Calculations on tetragonal Ba$_{2}$Zn$_{2}$AsSbF$_{2}$ (No. 99) (-0.5% uniaxial strain along [100]) with r2SCAN meta-GGA (remark: without LO-TO splitting) yield a maximum zone-center phonon frequency (no LO-TO splitting) of 262 cm⁻¹. Calculations on 1T-SiTe$_{2}$ (No. 164) with rVV10 (remark: without LO-TO splitting) yield a maximum zone-center phonon frequency (no LO-TO splitting) of 266 cm⁻¹. Calculations on rhombohedral CdSrICl$_{3}$ (No. 160) with PET-OMat-S (machine-learned potential) (remark: doubtful: it relaxed to a cell whose proportions differ from the given one's by over 8%; without LO-TO splitting) yield a maximum zone-center phonon frequency (no LO-TO splitting) of 214 cm⁻¹. With DFT (PBEsol), we obtain for trigonal HfTaN (No. 156) (remark: without LO-TO splitting) a maximum zone-center phonon frequency (no LO-TO splitting) of 544 cm⁻¹. Calculations on tetragonal SrZrO$_{2}$Te (No. 99) with PET-OMAD-S (machine-learned potential) (remark: without LO-TO splitting) yield a maximum zone-center phonon frequency (no LO-TO splitting) of 445 cm⁻¹. With DFT (PBEsol), we obtain for SC16 GaAs (+3% uniaxial strain along [001]) (remark: without LO-TO splitting) a maximum zone-center phonon frequency (no LO-TO splitting) of 243 cm⁻¹. In the lab, unstrained GaAs (F-43m) shows a highest zone-centre phonon of 268.2 cm⁻¹ (far-infrared ellipsometry). Calculations on trigonal Mg$_{2}$ZnPb$_{3}$Se$_{3}$Te$_{3}$ (No. 157) with HSE06 hybrid DFT (remark: without LO-TO splitting) yield a maximum zone-center phonon frequency (no LO-TO splitting) of 242 cm⁻¹. Calculations on Ag3Pd (I4/mmm) with r2SCAN meta-GGA (remark: without LO-TO splitting) yield a maximum zone-center phonon frequency (no LO-TO splitting) of 181 cm⁻¹.